Simulation summary

Within DFT-PBEsol, cubic double perovskite strontium aluminum niobate (+3% uniaxial strain parallel to [111]) is found to have an energy relative to the unstrained cell of 9.217 meV/atom and a uniaxial stress, positive in tension of 8.326 GPa. Ga7P2Bi2Sb3 [R3m, rhombohedral] was studied in r2SCAN+D3(BJ)-ATM, where its energy of formation equals -0.15 eV/atom. Within DFT-PBEsol, SrPdZnAl2 [I4mm, tetragonal] is found to have a bulk modulus of 71 GPa. Within HISS, MoPd2 [Cmcm, orthorhombic] is found to have a calculated band gap of 0.00 eV. Within DFT-PBEsol, Ti7MnGe4 [C2/m, monoclinic] is found to have a transverse speed of sound in a polycrystal of 3.426 km/s and an elastic Debye temperature of 460.1 K. Within rMS-RPBEl, Ba3Ca [Fm-3m, cubic] (lattice fixed to that of Ba3Sr) is found to have a calculated band gap of 0.00 eV. Within DFT-PBEsol, CdZn3Te4 [Pm] (remark: doubtful) is found to have a mean electronic relative permittivity of 8.794 and a long-wavelength refractive index (mean over directions) of 2.966. Within HISS, Mn2FeAl [P4/mmm, tetragonal] (remark: doubtful: it relaxed to a cell whose proportions differ from the given one's by over 8%) is found to have a net moment of 2.75 μB/atom. TiCuZnGa [Pmmm] was studied in DFT (LDA) (remark: doubtful: it includes the strain energy of another functional's geometry), where its energy of formation equals -0.29 eV/atom. potassium fluoroselenite [P2_1/m, monoclinic] was studied in RS-DDH, where its calculated band gap equals 6.64 eV. Ga2AlP2As [Imm2, orthorhombic] was studied in DFT-PBEsol, where its bulk modulus equals 80 GPa. Ti2W3CN4 [P3m1, trigonal] was studied in DFT-PBEsol, where its lowest optical phonon at the zone centre (negative if imaginary) equals 85.39 cm⁻¹, its resistivity from phonons at 300 K (in the basal plane) equals 24.78 μΩ cm, its resistivity from phonons at 300 K (along c) equals 100.3 μΩ cm, its electron-phonon coupling constant λ equals 0.273 and its electrons' mean free path at 300 K equals 6.895 nm. Mg2SnSiAs4 [I-4, tetragonal] was studied in DFT-HSE06, where its calculated smallest direct gap equals 1.840 eV, its hole mass (harmonic mean over directions) equals 0.290 m_e, its shear modulus (Hill average) equals 28.54 GPa, its Young's modulus (Hill average) equals 73.75 GPa, its elastic constant C11 equals 88.77 GPa and its elastic constant C12 equals 43.70 GPa. Within PET-MAD-S 1.6 (machine-learned potential), CdIn2SiO6 [R-3, rhombohedral] is found to have a bulk modulus of 165 GPa. Within DFT-r2SCAN, SnGeSi [C2/m] is found to have a lattice constant a of 13.76 Å, a lattice constant b of 4.145 Å, a lattice constant c of 5.913 Å, a density of 4.771 g/cm³, a mean distance to the nearest neighbour of 2.472 Å and a β of the conventional cell of 115.0 °. Within DFT-r2SCAN, RbLa2TlSe4 [P-6m2] (on the lattice of RbY2TlSe4) is found to have a lowest optical phonon at the zone centre (negative if imaginary) of 39.40 cm⁻¹, a mean electronic relative permittivity of 6.143, a long-wavelength refractive index (mean over directions) of 2.478 and a birefringence (extraordinary less ordinary index) of -0.130. MgCoMn3O8 [P6_3mc, hexagonal] was studied in BEEF-vdW (remark: not the ground state), where its largest spin moment on one atom equals 2.811 μB and its energy of mixing from Mg2Mn3O8 and Co2Mn3O8 in the P63mc structure equals -6.483 meV/atom. ilmenite-type magnesium metagermanate [R-3, rhombohedral] was studied in DFT (LDA), where its volume equals 9.5 Å³/atom. When it is measured, the volume is 9.67 Å³/atom (diffraction). Na2MgSiSe4 [I-42m, tetragonal] was studied in PBEsol+D4, where its static permittivity equals 12.0. Within DFT-r2SCAN, SrCa2S3 [P-3m1, trigonal] is found to have a calculated band gap of 2.81 eV. Pb2CdSn2S5 [R-3m, rhombohedral] (+1.5% equibiaxial strain in (0001)) was studied in DFT-PBEsol, where its lowest optical phonon at the zone centre (negative if imaginary) equals 35.51 cm⁻¹. Within DFT-r2SCAN, SnPbGe10 [Cm, monoclinic] is found to have a mean distance from Sn to its 4 nearest neighbours of 2.603 Å and a mean distance from Pb to its 4 nearest neighbours of 2.655 Å. Within LAK, HfGa5 [Cmmm] (on the lattice of HfAl5) is found to have a calculated band gap of 0.00 eV. Hf3Se2 [I4/mmm, tetragonal] was studied in RPA@r2SCAN, where its energy of formation equals -1.01 eV/atom. Ga2AlP2Sb [I-4m2, tetragonal] was studied in DFT-r2SCAN, where its energy of formation equals -0.43 eV/atom. silicon(IV) oxide [P2_1, monoclinic] (pressure: 8 GPa) was studied in SCAN+rVV10, where its volume equals 11.7 Å³/atom. In experiments on SiO2 (P3221) at ambient pressure, the volume is 12.55 Å³/atom (diffraction). LaAg2Si2 [Fmmm, orthorhombic] was studied in MS0, where its density of states within about 0.4 eV of the Fermi level equals 0.236 states/eV per atom. AuCd-type NbPt (sheared by +3.6% between the [010] and [001] axes) was studied in PET-OMat-S (machine-learned potential) (remark: without LO-TO splitting), where its top optical phonon equals 197 cm-1. NbNiPt [C2/c] (+4.5% biaxial strain in the (001) plane, other dimensions held) was studied in PET-MAD-S 1.6 (machine-learned potential), where its energy relative to the unstrained cell equals 82.24 meV/atom and its mean in-plane stress, positive in tension equals 17.99 GPa. Within B3PW91, Mo3WO12 [P4, tetragonal] (remark: doubtful: it includes the strain energy of another functional's geometry) is found to have an energy of mixing from WO3 and MoO3 in the P4/ncc structure of 4.395 meV/atom. Within DFT-HSE06, LiVCoAl [F-43m, cubic] (-1.2% equibiaxial strain in (001)) is found to have a calculated smallest direct gap of 1.275 eV, an energy relative to the unstrained cell of 3.239 meV/atom and a mean in-plane stress, positive in tension of -3.797 GPa. Within DFT-HSE06, KZn2BO3Br2 [R32, rhombohedral] (remark: doubtful) is found to have a hole mass (harmonic mean over directions) of 1.974 m_e.